Calculated properties

formula, space group, case, measured, functional, remark, result
PtAl, P4/mmm, -, -, PBEsol, -, mean density of states in a window of roughly ±0.4 eV centred on EF 0.337 states/eV per atom
Ga3P2As, P3m1, under an applied pressure of 4 GPa, -, PET-MAD-S 1.6 (machine-learned potential), -, atomic volume 20.0 Å³ per atom
SrYZnTaO6, F-43m, -, -, PBEsol+U, -, calculated band-gap energy 2.76 eV
LiAgO, I4/mmm, -, -, PBE+D3, -, ΔHf -1.08 eV per atom
GeSi7, R3m, -2.25% (0001) biaxial strain, -, PBE, -, calculated direct band gap 1.649 eV
arsenic(III) iodide, -, "2D sheet, biaxial strain ε∥ = +0.5%", -, WC, -, electron affinity (EA) 3.92 eV
HfNb5N6, C2/m, -, -, PBE, -, mean density of states in a window of roughly ±0.4 eV centred on EF 0.371 states/eV per atom
PtIrSi, F-43m, -, -, PET-OMat-S (machine-learned potential), -, longitudinal sound velocity vl (polycrystalline) 4.731 km s⁻¹; S-wave velocity of the polycrystalline material 2.372 km s⁻¹; Debye temperature from elastic constants 319.2 K
SiGe5N8, Pm, [001] axis strained uniaxially by +0.75%, -, PBE+D3, -, calculated band-gap energy 2.49 eV
Re2AuGa, P4/mmm, -, -, PBEsol, -, atomic volume 14.9 Å³ per atom
Sc7GaN8, Cmmm, -, -, PET-OMAD-S (machine-learned potential), without LO-TO splitting, highest-frequency Γ mode without LO–TO splitting 654 1/cm
magnesium orthogermanate, P-3m1, "(0001) plane strained biaxially by +1%, remaining dimensions unchanged", "unstrained Mg2GeO4 (spinel, Fd-3m): refractive index = 1.768 (at 589 nm)", PBE, -, lowest optical-branch frequency at the BZ center (negative for an imaginary mode) 125.2 1/cm; average ε∞ 3.143; isotropically averaged refractive index n(λ → ∞) 1.773; birefringence n∥ − n⊥ relative to the optic axis 0.070
body-centered cubic platinum, -, -, Pt (Fm-3m): volume = 15.08 Å³/atom (diffraction), PET-OMAD-S (machine-learned potential), -, atomic volume 15.2 Å³ per atom
Zn4GeSiO8, P3m1, -, -, rigid-ion Morse (force field), -, stiffness matrix element C44 58.12 GPa; isotropic Poisson ratio (VRH) 0.356; longitudinal sound velocity vl (polycrystalline) 5.505 km s⁻¹; S-wave velocity of the polycrystalline material 2.602 km s⁻¹; Debye temperature from elastic constants 395.4 K
CuNi4FeS8, F-43m, "uniaxial strain ∥ [111]: +2%, transverse dimensions constant", -, PBE, -, mean density of states in a window of roughly ±0.4 eV centred on EF 0.595 states/eV per atom
germanium, -, -, -, HSE06, -, calculated direct band gap 0.349 eV
MoSSe, Cm, "(100) plane strained biaxially by -3.6%, remaining dimensions unchanged", -, PBE+D3(BJ), -, average distance from each atom to its closest neighbor 2.419 angstrom; minimum first-shell coordination distance d_min of Mo 2.372 angstrom; maximum distance from Mo to its first-shell neighbors 2.508 angstrom
Zn2SeTe, Pm, -1.5% (001) biaxial strain, -, PBEsol, -, atomic volume 24.4 Å³ per atom
Sr2ZrTiO6, Fm-3m, -, -, PBE, without LO-TO splitting, highest-frequency Γ mode without LO–TO splitting 814 1/cm
SbB5P6, Amm2, -, -, r2SCAN, -, mean density of states in a window of roughly ±0.4 eV centred on EF 0.266 states/eV per atom
GeScInSe4, I-4m2, [001] axis strained uniaxially by -2%, -, PBEsol, -, calculated band-gap energy 0.00 eV
fluorite PrO2, Fm-3m, at 12 GPa, PrO2 (Fm-3m) at ambient pressure: volume = 13.08 Å³/atom (diffraction), r2SCAN, -, atomic volume 12.4 Å³ per atom
In2TeSe, -, "2D sheet, biaxial strain ε∥ = +2%", -, PBE, -, "strain energy per atom 5.037 meV/atom; average in-plane stress σ2D (+ tensile, − compressive) 1.003 N/m"
TaSi4C5, P3m1, "(0001) plane strained biaxially by +1.5%, remaining dimensions unchanged", -, rev-vdW-DF2, -, mean density of states in a window of roughly ±0.2 eV centred on EF 0.259 states/eV per atom